Simulation summary

Within DFT-PBEsol, the (001) surface of FeTi2O5 (space group Cmcm) (20.0 Å film) is found to have a net magnetic moment μ of 0.50 μB per atom.
Cu8Ti2Pt (space group C2/m) was studied in DFT (r2SCAN), where its net magnetic moment μ equals 0.12 μB per atom.
In the lab, TbRh2Ge2 (I4/mmm) shows a saturation moment per atom of 1.76 μB (in a saturating field, 1.5 K, extraction magnetometry). Within DFT (r2SCAN), TbRh2Ge2 (space group I4/mmm) is found to have a net magnetic moment μ of 1.24 μB per atom.
Co2 Mn1 Ni1 Pt4 (space group Fmm2, orthorhombic) was studied in DFT-PBEsol, where its net magnetic moment μ equals 1.18 μB per atom.
Within DFT (r2SCAN), the (100) surface of Pd2Ni (space group I4/mmm) (6.8 Å film) is found to have a net magnetic moment μ of 0.60 μB per atom.
Within DFT (r2SCAN), Co1 Mo2 Ti3 (space group P4/mmm, tetragonal) is found to have a net magnetic moment μ of 0.04 μB per atom.
Te4 V1 Zr1 (space group P2/m, monoclinic) was studied in r2SCAN+rVV10, where its net magnetic moment μ equals 0.24 μB per atom.
The (0001) surface of Co3 Nb2 Zn2 (space group R-3m, rhombohedral) (12.6 Å thick film) was studied in BLYP, where its net magnetic moment μ equals 0.09 μB per atom.
Within mBEEF, the (110) surface of Fe1 Nb1 Ru2 (space group P4/mmm, tetragonal) (4.4 Å thick film) is found to have a net magnetic moment μ of 0.92 μB per atom.
CoPt4Ni4 (space group I4/mmm) was studied in r2SCAN+rVV10, where its net magnetic moment μ equals 0.76 μB per atom.
The (010) surface of Ag1 Ba1 Te3 V1 (space group P2_1/m, monoclinic) (8.5 Å thick film) was studied in DFT (r2SCAN), where its net magnetic moment μ equals 0.33 μB per atom.
Sr2IrNiO6 (space group I4/m) was studied in DFT-PBEsol, where its net magnetic moment μ equals 0.47 μB per atom.